Computed values

r2SCAN gives monoclinic Al9Rh3Sc2 in C2/c a bulk modulus B0 of 133 GPa. r2SCAN predicts that hexagonal BeTbP in P6_3/mmc has a bulk modulus B0 of 115 GPa. r2SCAN predicts that Zr19MoSb12N3Te in P312 has a bulk modulus B0 of 118 GPa. r2SCAN gives hexagonal IrBa3Te5 in P6_3/mcm a bulk modulus B0 of 31 GPa. r²SCAN+rVV10 gives cubic HgMg3K24I32 in Pm-3m a bulk modulus B0 of 13 GPa. r2SCAN predicts that triclinic Ta4Zn3O13 in P-1 has a bulk modulus B0 of 178 GPa. r2SCAN predicts that triclinic AgY5Lu6O18 in P-1 has a bulk modulus B0 of 141 GPa. r2SCAN predicts that BaTb2Ir6 in P-3m1 has a bulk modulus B0 of 177 GPa. r²SCAN+rVV10 predicts that BaPbS2 in R-3m has a bulk modulus B0 of 53 GPa. r²SCAN+U predicts that NiTi7O16 in P21/m has a bulk modulus B0 of 192 GPa. r2SCAN gives orthorhombic Cu4RaSe3 in Cmcm a bulk modulus B0 of 58 GPa. r²SCAN+U predicts that trigonal Au8Co7AgO16 in P-3m1 has a bulk modulus B0 of 186 GPa. r²SCAN+rVV10 gives CsAlWSi2N5 in P3m1 a bulk modulus B0 of 37 GPa. r2SCAN predicts that hexagonal NbAl3N4 in P6_3/mmc has a bulk modulus B0 of 291 GPa. r²SCAN+rVV10 predicts that orthorhombic LiMgGeO5B in Pbam has a bulk modulus B0 of 158 GPa. r2SCAN predicts that tetragonal gadolinium vanadate in I4_1/a has a bulk modulus B0 of 151 GPa. In experiments on GdVO4 (I41/amd), the bulk modulus is 114.6 GPa (powder, ultrasonic measurements). r2SCAN predicts that tetragonal Pt2W2Ta in P4/mmm has a bulk modulus B0 of 283 GPa. r2SCAN gives tetragonal V4LiC4 in I4/mmm a bulk modulus B0 of 185 GPa. r2SCAN predicts that Gd3Mg2AlSi2O12 in I41/acd has a bulk modulus B0 of 164 GPa. r2SCAN gives tetragonal Mo7TaGe4Si12 in P4/mmm a bulk modulus B0 of 205 GPa. r2SCAN predicts that GdMgBO4 in Pnma has a bulk modulus B0 of 127 GPa. r²SCAN+U gives hexagonal lutetium cobaltite in P6_3cm a bulk modulus B0 of 169 GPa. r2SCAN predicts that orthorhombic SnRhSr2 in Amm2 has a bulk modulus B0 of 35 GPa. r²SCAN+rVV10 gives orthorhombic ZnCd6Hg2Te3Se6 in Imm2 a bulk modulus B0 of 51 GPa.